Compound, Space group, Theory, MLIP-relaxed volume (no DFT relaxation) [A^3/atom], ΔE_f with both energy and relaxation from an ML potential instead of DFT [eV per atom], "Machine-learned force field energy above the hull of competing phases (MLFF-optimised geometry, not optimised by DFT) [meV atom⁻¹]", lab value
KW₅ReAsTe₇, "P1, no. 1", "a learned potential, on a structure that the potential relaxed and DFT didn't", 24.77, -0.140, 100, -
Zr₇Fe₇NiBeSb₈, "R3m, no. 160", "a learned potential, on a structure that the potential relaxed and DFT didn't", 18.37, -0.446, 121, -
Sr₅Ir₄As₄Br₂F₄, "I4/mmm, no. 139", "a learned potential, on a structure that the potential relaxed and DFT didn't", 19.36, -2.089, 18, -
Mn₆Fe₇Ge₅, "P6̄2m, no. 189", "a learned potential, on a structure that the potential relaxed and DFT didn't", 13.03, -0.073, 62, -
Li₃InV₂O₈, "P1, no. 1", "a learned potential, on a structure that the potential relaxed and DFT didn't", 13.05, -2.335, 52, -
Hf₂TaOs₄In, "P4/mmm, no. 123", "a learned potential, on a structure that the potential relaxed and DFT didn't", 16.53, -0.406, 45, -
Sr₇CuPd₈F₄₈, "P1̄, no. 2", "a learned potential, on a structure that the potential relaxed and DFT didn't", 14.06, -2.288, 35, -
Ba4CaGa2Sb, I4/mcm, "a learned potential, on a structure that the potential relaxed and DFT didn't", 37.73, -0.612, 20, -
Mg₅Rh₆As₆, "Im3̄m, no. 229", "a learned potential, on a structure that the potential relaxed and DFT didn't", 16.04, -0.673, 40, -
VNiB, "Pnma, no. 62", "a learned potential, on a structure that the potential relaxed and DFT didn't", 9.49, -0.505, 65, -
La₄Ru₃, "I4̄3d, no. 220", "a learned potential, on a structure that the potential relaxed and DFT didn't", 24.73, -0.014, 148, -
Zr₄N₅, "Cmmm, no. 65", "a learned potential, on a structure that the potential relaxed and DFT didn't", 14.18, -1.622, 121, -
K₂PdSiTe₄, "I4/mcm, no. 140", "a learned potential, on a structure that the potential relaxed and DFT didn't", 30.74, -0.687, 18, -
Li3BS3, Pnma, "a learned potential, on a structure that the potential relaxed and DFT didn't", 17.69, -1.197, 27, "volume = 18.05 Å³/atom (293 K, diffraction)"
TiNbNi₆, "Fm3̄m, no. 225", "a learned potential, on a structure that the potential relaxed and DFT didn't", 11.86, -0.284, 81, -
V₂CAs₂, "P6₃/mmc, no. 194", "a learned potential, on a structure that the potential relaxed and DFT didn't", 13.48, -0.311, 187, -
Cs₂PbW₃O₁₂, "P4₃32, no. 212", "a learned potential, on a structure that the potential relaxed and DFT didn't", 15.64, -2.080, 26, -
Zr₃Ni₆Si₂, "Im3̄m, no. 229", "a learned potential, on a structure that the potential relaxed and DFT didn't", 13.57, -0.685, 28, -
NaMg₂Pt₃, "P6₃/mmc, no. 194", "a learned potential, on a structure that the potential relaxed and DFT didn't", 17.22, -0.298, 308, -
Ni₄Zn₃Sn, "C2/m, no. 12", "a learned potential, on a structure that the potential relaxed and DFT didn't", 12.67, -0.263, 33, -
Ba₆TaIn₃P₈, "P1, no. 1", "a learned potential, on a structure that the potential relaxed and DFT didn't", 29.02, -0.935, 100, -
HfWC₂, "R3m, no. 160", "a learned potential, on a structure that the potential relaxed and DFT didn't", 11.34, -0.539, 110, -
CsSc₄Fe₂Te₂, "P4/mmm, no. 123", "a learned potential, on a structure that the potential relaxed and DFT didn't", 25.31, -0.675, 56, -
K₂₁BaV₇O₂₉, "R3, no. 146", "a learned potential, on a structure that the potential relaxed and DFT didn't", 19.26, -2.259, 81, -
Mg4CdO5, I4/m, "a learned potential, on a structure that the potential relaxed and DFT didn't", 10.00, -2.688, 73, -
Ti2BC, P21/m, "a learned potential, on a structure that the potential relaxed and DFT didn't", 10.63, -0.865, 43, -
Re₄OsB₂C₂, "P6₃/mmc, no. 194", "a learned potential, on a structure that the potential relaxed and DFT didn't", 10.61, -0.091, 80, -
Ta4Si3O16, I-43m, "a learned potential, on a structure that the potential relaxed and DFT didn't", 11.33, -3.058, 68, -
Mg₂WN₃, "C2/c, no. 15", "a learned potential, on a structure that the potential relaxed and DFT didn't", 9.80, -0.770, 176, -
Tl₄TiS₄, "P2₁/m, no. 11", "a learned potential, on a structure that the potential relaxed and DFT didn't", 27.27, -0.695, 21, -
potassium cuprate(III) (KCuO₂), "Pnma, no. 62", "a learned potential, on a structure that the potential relaxed and DFT didn't", 17.58, -1.111, 24, KCuO2 (Cmcm): volume = 17.33 Å³/atom (diffraction)
Ba3TaF11, Cmcm, "a learned potential, on a structure that the potential relaxed and DFT didn't", 14.35, -3.929, 13, -